Calculated properties

CdBe2Mg3Te6 [No. 8]
functional: PBEsol
direction-averaged optical dielectric constant: 6.768
mean long-wavelength refractive index: 2.602

Al3In2As4P [No. 160]
functional: PBEsol
remark: doubtful
direction-averaged optical dielectric constant: 10.88
lattice thermal conductivity (κxx + κyy + κzz)/3 at 300 K: 17.33 W m⁻¹ K⁻¹
in-plane (⊥ c) lattice thermal conductivity at 300 K: 20.68 W m⁻¹ K⁻¹
κL along the c axis at 300 K: 10.61 W m⁻¹ K⁻¹
average lattice thermal conductivity of the isotopically pure crystal at 300 K: 17.34 W m⁻¹ K⁻¹
mean long-wavelength refractive index: 3.298

SrCaGe2Se4 [P2/m]
functional: PBEsol
remark: doubtful
direction-averaged optical dielectric constant: 10.57
mean long-wavelength refractive index: 3.251

Zn2SrO3 [No. 71]
functional: PBEsol+U
direction-averaged optical dielectric constant: 4.400
mean long-wavelength refractive index: 2.098

LiGeNO [No. 59]
functional: PBEsol
direction-averaged optical dielectric constant: 5.246
mean long-wavelength refractive index: 2.290

BiMgBaF [No. 129]
functional: PBEsol
remark: doubtful
direction-averaged optical dielectric constant: 8.339
mean long-wavelength refractive index: 2.888

CsGaSe2 [C2/c]
functional: r²SCAN
direction-averaged optical dielectric constant: 3.987
mean long-wavelength refractive index: 1.997

LiK3Rb2O2Te [No. 25]
functional: r²SCAN
remark: doubtful
direction-averaged optical dielectric constant: 3.146
mean long-wavelength refractive index: 1.774

HfSi2GeO8 [Cmm2]
functional: GAM
direction-averaged optical dielectric constant: 4.037
mean long-wavelength refractive index: 2.009

LiNaH4O2BrI [No. 6]
functional: r2SCAN+D3(BJ)-ATM
direction-averaged optical dielectric constant: 2.799
mean long-wavelength refractive index: 1.673

Cu2ThK2S4 [No. 12], under biaxial strain of +1% in the (100) plane
functional: PBEsol
remark: doubtful
direction-averaged optical dielectric constant: 6.005
mean long-wavelength refractive index: 2.451

ZnMg4S2Te3 [No. 44]
functional: r²SCAN
direction-averaged optical dielectric constant: 5.021
mean long-wavelength refractive index: 2.241

Mg2Sn2Se3Te [Cm], -1% biaxial strain in the (100) plane
functional: r²SCAN
remark: doubtful
direction-averaged optical dielectric constant: 14.50
mean long-wavelength refractive index: 3.808

InSrCsBr6 [No. 149]
functional: PBEsol+D3(BJ)
direction-averaged optical dielectric constant: 2.837
mean long-wavelength refractive index: 1.684
ne − no: -0.092

GaInZn4O7 [No. 194]
functional: PBEsol
remark: doubtful
direction-averaged optical dielectric constant: 4.801
mean long-wavelength refractive index: 2.191

Al4InSb4As [No. 8]
functional: PBEsol
remark: doubtful
direction-averaged optical dielectric constant: 12.66
mean long-wavelength refractive index: 3.558

Rb2MgGeO4 [I-4]
functional: r2SCAN+D3(BJ)-ATM
direction-averaged optical dielectric constant: 2.760
mean long-wavelength refractive index: 1.661
ne − no: -0.013

Al3BP3Sb [No. 38]
functional: r²SCAN
remark: doubtful
direction-averaged optical dielectric constant: 8.880
mean long-wavelength refractive index: 2.980

Be2Si2PSb3 [No. 5]
functional: PBEsol
remark: doubtful
direction-averaged optical dielectric constant: 13.37
mean long-wavelength refractive index: 3.657

In2SiGeO7 [No. 74]
functional: PBEsol
direction-averaged optical dielectric constant: 4.569
mean long-wavelength refractive index: 2.137

SiGe [No. 4], -3% strain applied along the [100] axis
functional: AM05
remark: doubtful
direction-averaged optical dielectric constant: 26.96
mean long-wavelength refractive index: 5.192

SnSr2O2Se2 [No. 12]
functional: PBEsol
direction-averaged optical dielectric constant: 6.056
mean long-wavelength refractive index: 2.461

AuSr2O2I [No. 166]
functional: PBEsol
direction-averaged optical dielectric constant: 4.307
mean long-wavelength refractive index: 2.075
ne − no: 0.020

PdBa2O4 [No. 65]
functional: r2SCAN+D3(BJ)
remark: doubtful
direction-averaged optical dielectric constant: 4.829
mean long-wavelength refractive index: 2.197

Na2ZnGeSeS3 [Cm]
functional: PBEsol
remark: doubtful
direction-averaged optical dielectric constant: 5.443
mean long-wavelength refractive index: 2.333

Si3CN4 [No. 6]
functional: PBEsol
remark: doubtful
direction-averaged optical dielectric constant: 5.786
mean long-wavelength refractive index: 2.405

Al7P4SbAs2 [P1]
functional: PBEsol
direction-averaged optical dielectric constant: 9.337
mean long-wavelength refractive index: 3.056

Li2ZnBr2Cl2 [Cmm2]
functional: r²SCAN
direction-averaged optical dielectric constant: 2.764
mean long-wavelength refractive index: 1.662

SrAg6F8 [R-3]
functional: r²SCAN
remark: doubtful
direction-averaged optical dielectric constant: 3.393
mean long-wavelength refractive index: 1.842

ZnTe, shear strain of +1.5% between the [001] and [110] directions
functional: HLE16
direction-averaged optical dielectric constant: 6.375
mean long-wavelength refractive index: 2.525
experiment: unstrained ZnTe (F-43m): electronic permittivity = 7.28; unstrained ZnTe (cubic, point group -43m, F-43m): refractive index = 2.93 (single crystal, at 690 nm)

YWN3 [R3c], at 2.5 GPa
functional: LDA
direction-averaged optical dielectric constant: 12.79
mean long-wavelength refractive index: 3.576

ZnBaOSe [No. 186], using the BaZnOS cell parameters
functional: PBEsol+U
direction-averaged optical dielectric constant: 5.463
mean long-wavelength refractive index: 2.337
ne − no: -0.264